Compound, Symmetry, Case, Functional, Remark, Result, expt.
K₂SrThS₄, "P2/m, monoclinic", "point defect Va_K⁰ (site 2 of 2), supercell size: 48 atoms, reference: pure elements", r2SCAN+rVV10, -, E_f 4.4 eV, -
Ga₃AlP₃Sb, "P3m1, trigonal", "point defect Ni_Al (next to 3 P and 1 Sb), site fraction 1/6", r2SCAN meta-GGA, -, "unit-cell parameter a 3.940 Å; c-axis lattice parameter 26.25 Å; doped-site bond distance d_avg, averaged over the 4 nearest neighbours 2.346 Å; ΔV/V (per-atom volumes) -1.186 %", -
Bi₂AsS (11-20) surface, "R-3m, rhombohedral", thickness t = 8.0 Å, DFT-LDA, -, DOS within ~0.2 eV of EF 0.406 states/eV per atom, -
TiCo2Sn, P4/mmm, "(110) surface, 8.7 Å film", DFT (PBEsol), -, γ_surf 1.2 J m-2, -
LaY3In2, Pmc21, "(110) surface, 14.0 Å film", HSE12, -, theoretical Eg 0.0 eV, -
TiCl₂I, "Cmcm, orthorhombic", -, r2SCAN+D3(BJ), doubtful: the cell's symmetry or starting geometry may have kept it from a lower structure, magnetic moment per atom 0.0 Bohr magnetons per atom, -
Pd₂AgCu₃ (101) surface, "P4/mmm, tetragonal", thickness t = 5.7 Å, r2SCAN meta-GGA, -, DOS within ~0.2 eV of EF 0.317 states/eV per atom, -
Ga₂SSe₂, "Cc, monoclinic", "point defect Va_Se⁰ (site 1 of 2), periodic cell with 30 atoms", B3LYP, -, theoretical max. energy gap near EF 2.601 eV; theoretical gap between the highest occupied and lowest unoccupied levels 2.601 eV, -
SbSeCl, -, "point defect N_Se in a sheet, site fraction 1/10", HSE06 hybrid DFT, doubtful, E_vac − E_CBM 6.2 eV, -
scheelite-type LuVO4, I41/a, "Gd substituting for V, 1 in 4", r2SCAN meta-GGA, -, theoretical max. energy gap near EF 1.621 eV; theoretical gap between the highest occupied and lowest unoccupied levels 0.617 eV, undoped LuVO4 (I41/amd): band gap 3.79 eV (normal-incidence reflectance maximum)
BaSrZr2As4O16, C2/m, -, HSE06 hybrid DFT, -, ρ 4.215 g/cm^3; average nearest-neighbor distance ⟨dNN⟩ 1.792 Å; unit-cell parameter a 17.63 Å; lattice parameter b 5.601 Å; c-axis lattice parameter 8.669 Å; conventional-cell β 117.6 deg, -
Hf₂WSi₂ (100) surface, "P4/mbm, tetragonal", thickness t = 9.9 Å, r2SCAN meta-GGA, -, vacuum work function 4.1 eV, -
Pu (010) surface, "Fddd, orthorhombic", thickness t = 4.1 Å, DFT (PBEsol), -, vacuum work function 3.3 eV, -
LaYIn6, P4/mmm, "Tl substituting for In (next to 8 In, 2 La and 2 Y), 1 in 24", HSE06 hybrid DFT, -, substitutional energy 0.3 eV, -
Cu₂GeO₃ (010) surface, "Cc, monoclinic", thickness t = 15.9 Å, HISS, "doubtful: the cells may differ in a second way, such as a distortion that only some of them made, so their differences needn't come from the stated change", IP 6.9 eV, -
Sr3Cu4Al2, C2/m, -, DFT (PBEsol), -, min. optical phonon freq. at Γ (imag. as negative) 71.93 cm⁻¹, -
Bi₂Sb₄S₄Te₅, "Cm, monoclinic", "isolated sheet, layer count 2", HSE06+D3(BJ), doubtful, IP 5.2 eV, -
LiInF₃ (001) surface, "P-1, triclinic", thickness t = 13.2 Å, r2SCAN meta-GGA, -, vacuum work function 5.5 eV, -
CdHg₂SeTe₂, "I-4m2, tetragonal", "point defect Cl_Te, site fraction 1/10", HSE06 hybrid DFT, -, theoretical max. energy gap near EF 0.374 eV; theoretical gap between the highest occupied and lowest unoccupied levels 0.000 eV, -
InAsS₃, "Immm, orthorhombic", -, DFT-LDA, doubtful: it includes the strain energy of another functional's geometry, formation energy 0.0 eV per atom, -
Ba2SiO4, P21/m, -, r2SCAN meta-GGA, -, volume 18 Å³ per atom, Ba2SiO4 (Pnma): volume 15.84 Å³/atom (diffraction)
Ge₆SSe₄Te, "P1, triclinic", "point defect Se_Ge⁰ (site 6 of 6), supercell size: 24 atoms, reference: pure elements", vdW-DF2, doubtful: it includes the strain energy of another functional's geometry, E_f 1.9 eV, -
RhAu₂Zn₃ (110) surface, "P4/mmm, tetragonal", thickness t = 6.4 Å, DFT (PBEsol), -, theoretical Eg 0.0 eV, -
W₂Mo (001) surface, "Cmcm, orthorhombic", thickness t = 8.9 Å, LDA (VWN), doubtful, DOS within ~0.2 eV of EF 0.863 states/eV per atom, -